Task: estimate the r2SCAN+U result for Tl$_{2}$NiMnO$_{6}$ (space group Ibca, no. 73).
Answer: modulus of rigidity 53 GPa and Young's modulus of elasticity 142 GPa

Task: estimate the r2SCAN+rVV10 result for RbSb$_{3}$Se$_{5}$ (space group P2$_{1}$/c, no. 14).
Answer: modulus of rigidity 11 GPa and Young's modulus of elasticity 28 GPa

Q: What does r²SCAN give for CaB$_{2}$C$_{14}$ (space group Fmm2, no. 42)?
A: The modulus of rigidity is 86 GPa and the Young's modulus of elasticity is 204 GPa.

Q: What does r²SCAN give for Co$_{2}$Al$_{4}$O$_{9}$ (space group P$\bar{3}$c1, no. 165)?
A: The modulus of rigidity is 160 GPa and the Young's modulus of elasticity is 399 GPa.

Q: What does r2SCAN+U give for MnSnSiO6 (space group P312)?
A: The modulus of rigidity is 142 GPa and the Young's modulus of elasticity is 357 GPa.

Task: estimate the r2SCAN+rVV10 result for HfSnS$_{2}$ (space group P6$_{3}$/mmc, no. 194).
Answer: modulus of rigidity 25 GPa and Young's modulus of elasticity 66 GPa

Task: estimate the r2SCAN+U result for Cu$_{3}$O$_{2}$(BO$_{3}$) (space group P2$_{1}$/c, no. 14).
Answer: modulus of rigidity 46 GPa and Young's modulus of elasticity 115 GPa

Task: estimate the r2SCAN+rVV10 result for Ba$_{2}$Pr$_{3}$As$_{4}$Br (space group R$\bar{3}$m, no. 166).
Answer: modulus of rigidity 32 GPa and Young's modulus of elasticity 79 GPa

Q: What does r²SCAN give for PaRhSn (space group P$\bar{6}$2m, no. 189)?
A: The modulus of rigidity is 48 GPa and the Young's modulus of elasticity is 127 GPa.

Task: estimate the r2SCAN+rVV10 result for Ca$_{2}$TeIBr (space group R3m, no. 160).
Answer: modulus of rigidity 12 GPa and Young's modulus of elasticity 29 GPa

Task: estimate the r2SCAN+U result for Rb$_{3}$CuO$_{2}$ (space group P2$_{1}$/c, no. 14).
Answer: modulus of rigidity 10 GPa and Young's modulus of elasticity 28 GPa

Q: What does r²SCAN give for Ge2TeSe (space group R-3m)?
A: The modulus of rigidity is 47 GPa and the Young's modulus of elasticity is 110 GPa.

Task: estimate the r²SCAN result for RbBePO$_{4}$ (space group Pna2$_{1}$, no. 33).
Answer: modulus of rigidity 38 GPa and Young's modulus of elasticity 95 GPa

Q: What does r2SCAN+rVV10 give for Ga$_{2}$SnBi$_{2}$ (space group I4/mmm, no. 139)?
A: The modulus of rigidity is 12 GPa and the Young's modulus of elasticity is 34 GPa.

Q: What does r2SCAN+rVV10 give for SnSbSe$_{3}$ (space group R3m, no. 160)?
A: The modulus of rigidity is 12 GPa and the Young's modulus of elasticity is 33 GPa.

Q: What does GGA-PBEsol give for Ca$_{5}$Si$_{2}$N$_{6}$ (space group C2/m, no. 12)?
A: The modulus of rigidity is 49 GPa and the Young's modulus of elasticity is 127 GPa.

Task: estimate the r2SCAN+rVV10 result for Se$_{5}$S (space group C2, no. 5).
Answer: modulus of rigidity 11 GPa and Young's modulus of elasticity 27 GPa

Q: What does r2SCAN+rVV10 give for Sb$_{2}$Se$_{3}$ (space group C2/m, no. 12)?
A: The modulus of rigidity is 18 GPa and the Young's modulus of elasticity is 45 GPa.

Q: What does r²SCAN give for Tl$_{2}$Te$_{2}$O$_{7}$ (space group Imma, no. 74)?
A: The modulus of rigidity is 61 GPa and the Young's modulus of elasticity is 154 GPa.

Task: estimate the r²SCAN result for MgZr2N3 (space group Pnma).
Answer: modulus of rigidity 168 GPa and Young's modulus of elasticity 405 GPa

Q: What does r²SCAN give for HfW$_{3}$O$_{8}$ (space group P3m1, no. 156)?
A: The modulus of rigidity is 119 GPa and the Young's modulus of elasticity is 301 GPa.

Task: estimate the r²SCAN result for Rb$_{3}$C$_{6}$F$_{2}$ (space group P$\bar{3}$m1, no. 164).
Answer: modulus of rigidity 43 GPa and Young's modulus of elasticity 106 GPa

Q: What does r²SCAN give for KSiAsTe (space group Pca2$_{1}$, no. 29)?
A: The modulus of rigidity is 14 GPa and the Young's modulus of elasticity is 35 GPa.

Q: What does r²SCAN give for FeCo$_{2}$ (space group I4/mmm, no. 139)?
A: The modulus of rigidity is 120 GPa and the Young's modulus of elasticity is 300 GPa.

Task: estimate the r2SCAN+U result for Ti$_{5}$V$_{2}$O$_{13}$ (space group P$\bar{1}$, no. 2).
Answer: modulus of rigidity 102 GPa and Young's modulus of elasticity 262 GPa

Q: What does r²SCAN give for Zn$_{2}$SnGeAs$_{4}$ (space group I$\bar{4}$, no. 82)?
A: The modulus of rigidity is 39 GPa and the Young's modulus of elasticity is 98 GPa.

Q: What does r2SCAN+U give for Sr$_{6}$PbFe$_{4}$O$_{10}$Br$_{4}$Cl$_{2}$ (space group P$\bar{4}$m2, no. 115)?
A: The modulus of rigidity is 18 GPa and the Young's modulus of elasticity is 48 GPa.

Task: estimate the r²SCAN result for pyrochlore La$_{2}$Sn$_{2}$O$_{7}$.
Answer: modulus of rigidity 86 GPa and Young's modulus of elasticity 220 GPa

Task: estimate the r2SCAN+rVV10 result for Tl6Ti2O6S (space group P21/m).
Answer: modulus of rigidity 10 GPa and Young's modulus of elasticity 26 GPa

Q: What does r2SCAN+rVV10 give for TlSn$_{2}$Br$_{5}$ (space group Pna2$_{1}$, no. 33)?
A: The modulus of rigidity is 7 GPa and the Young's modulus of elasticity is 19 GPa.

Task: estimate the r2SCAN+rVV10 result for Mg$_{3}$Sb$_{2}$ (space group P2$_{1}$3, no. 198).
Answer: modulus of rigidity 20 GPa and Young's modulus of elasticity 53 GPa
In the lab, Mg3Sb2 (P-3m1) shows a shear modulus of 15.7 GPa (resonant ultrasound spectroscopy) and a Young's modulus of 41 GPa (approximate value).

Task: estimate the r2SCAN+U result for Cs$_{3}$MoO$_{4}$ (space group P$\bar{1}$, no. 2).
Answer: modulus of rigidity 11 GPa and Young's modulus of elasticity 28 GPa